Calculated properties

Calculations on Cd3Be4S6Se (space group R3m) with DFT-PBEsol (remark: without LO-TO splitting) yield a highest zone-center phonon frequency of 636 cm-1.
With BEEF-vdW, we obtain for WTaSi2 (space group P-6m2) (remark: without LO-TO splitting) a highest zone-center phonon frequency of 420 cm-1.
With SevenNet-0 (machine-learned potential), we obtain for HgTe (space group P42/mnm) (+1.5% biaxial strain in the (001) plane, other dimensions held) (remark: without LO-TO splitting) a highest zone-center phonon frequency of 120 cm-1. Measurements on HgTe (zinc blende, F-43m) find a highest zone-centre phonon of 116 cm⁻¹ (film, 1.5 K, resonant Raman scattering).
With DFT-PBEsol, we obtain for Ba2CrSbO6 (space group Fm-3m) (+0.75% biaxial strain in the (111) plane) (remark: without LO-TO splitting) a highest zone-center phonon frequency of 708 cm-1.
Calculations on ε1-Cu3Ge (space group Pmmn) with DFT-HSE06 (remark: without LO-TO splitting) yield a highest zone-center phonon frequency of 230 cm-1.
Calculations on CaHgAsCl (space group R-3m) with PET-OMAD-S+D3(BJ) (machine-learned potential) (remark: without LO-TO splitting) yield a highest zone-center phonon frequency of 238 cm-1.
With DFT-PBEsol, we obtain for HgAsAlSeTe3 (space group P1) (remark: without LO-TO splitting) a highest zone-center phonon frequency of 375 cm-1.
With DFT-r2SCAN, we obtain for Sn2Pb2SSe3 (space group R3m) (remark: without LO-TO splitting) a highest zone-center phonon frequency of 206 cm-1.
Calculations on Ti4GaSn (space group P-6m2) (-3% biaxial strain in the (11-20) plane) with DFT-r2SCAN (remark: without LO-TO splitting) yield a highest zone-center phonon frequency of 346 cm-1.
Calculations on AlB7N8 (space group P3m1) (+1% biaxial strain in the (0001) plane) with DFT-r2SCAN (remark: without LO-TO splitting) yield a highest zone-center phonon frequency of 1274 cm-1.
Calculations on Sb4Se4TeS (space group P2/m) (-1.5% biaxial strain in the (001) plane, other dimensions held) with r2SCAN+D3(BJ) (remark: without LO-TO splitting) yield a highest zone-center phonon frequency of 216 cm-1.
Calculations on magnesium carbodiimide (space group Pnma) with DFT-r2SCAN (remark: without LO-TO splitting) yield a highest zone-center phonon frequency of 2170 cm-1.
Calculations on BaCa2Al (space group P4/mmm) with DFT-HSE06 (remark: without LO-TO splitting) yield a highest zone-center phonon frequency of 195 cm-1.
With DFT-r2SCAN, we obtain for SrRhGa (space group P4/nmm) (remark: without LO-TO splitting) a highest zone-center phonon frequency of 228 cm-1.
Calculations on rock-salt tantalum(IV) carbide (+3% uniaxial strain along [111], other dimensions held) with DFT-r2SCAN (remark: without LO-TO splitting) yield a highest zone-center phonon frequency of 512 cm-1.
With PET-OMat-S (machine-learned potential), we obtain for Pb4GeSn3 (space group Cm) (remark: without LO-TO splitting) a highest zone-center phonon frequency of 175 cm-1.
Calculations on AlZn3 (space group R-3m) with DFT-r2SCAN (remark: doubtful: the cells may differ in a second way, such as a distortion that only some of them made, so their differences needn't come from the stated change; without LO-TO splitting) yield a highest zone-center phonon frequency of 263 cm-1.
With HISS, we obtain for CaScNi2Ga2 (space group P-3m1) (remark: without LO-TO splitting) a highest zone-center phonon frequency of 256 cm-1.
Calculations on SrCaC4N4S4 (space group C2) with PET-OMAD-S (machine-learned potential) (remark: without LO-TO splitting) yield a highest zone-center phonon frequency of 2057 cm-1.
Calculations on MgScInS4 (space group Imma) with DFT-PBEsol (remark: without LO-TO splitting) yield a highest zone-center phonon frequency of 378 cm-1.
With DFT-r2SCAN, we obtain for BaSrSeSO8 (space group P3m1) (-0.5% biaxial strain in the (10-10) plane) (remark: without LO-TO splitting) a highest zone-center phonon frequency of 1161 cm-1.
With PET-MAD-S 1.6 (machine-learned potential), we obtain for Pb4SSe3 (space group Pmmm) (remark: without LO-TO splitting) a highest zone-center phonon frequency of 174 cm-1.
Calculations on Sn2Ge3S2Te3 (space group Cm) (-0.5% uniaxial strain along [100]) with DFT-r2SCAN (remark: without LO-TO splitting) yield a highest zone-center phonon frequency of 253 cm-1.
Calculations on MgPb2SnS4 (space group P2/m) (+2.4% uniaxial strain along [100]) with DFT-r2SCAN (remark: without LO-TO splitting) yield a highest zone-center phonon frequency of 247 cm-1.
With DFT-r2SCAN, we obtain for Sr4ZnCdP2As2 (space group Pm) (remark: without LO-TO splitting) a highest zone-center phonon frequency of 345 cm-1.
Calculations on ordered ZnSe0.2Te0.8 (space group I-4m2) with DFT-r2SCAN (remark: without LO-TO splitting) yield a highest zone-center phonon frequency of 210 cm-1.
With AM05, we obtain for caesium nitrite (space group Imm2) (remark: without LO-TO splitting) a highest zone-center phonon frequency of 1317 cm-1.
Calculations on Nb4C3N (space group P4/mmm) with PET-MAD-S 1.6 (machine-learned potential) (remark: without LO-TO splitting) yield a highest zone-center phonon frequency of 560 cm-1.
Calculations on Ca2La4CoNi3 (space group Cm) (+2% biaxial strain in the (001) plane) with DFT-r2SCAN (remark: without LO-TO splitting) yield a highest zone-center phonon frequency of 161 cm-1.
With DFT-PBEsol, we obtain for Ca2Ag3Au (space group R-3m) (remark: without LO-TO splitting) a highest zone-center phonon frequency of 205 cm-1.
With DFT-PBEsol, we obtain for In2Ga2AlN5 (space group R3m) (remark: without LO-TO splitting) a highest zone-center phonon frequency of 747 cm-1.
Calculations on YZrBi (space group P4/nmm) with optB88-vdW (remark: without LO-TO splitting) yield a highest zone-center phonon frequency of 206 cm-1.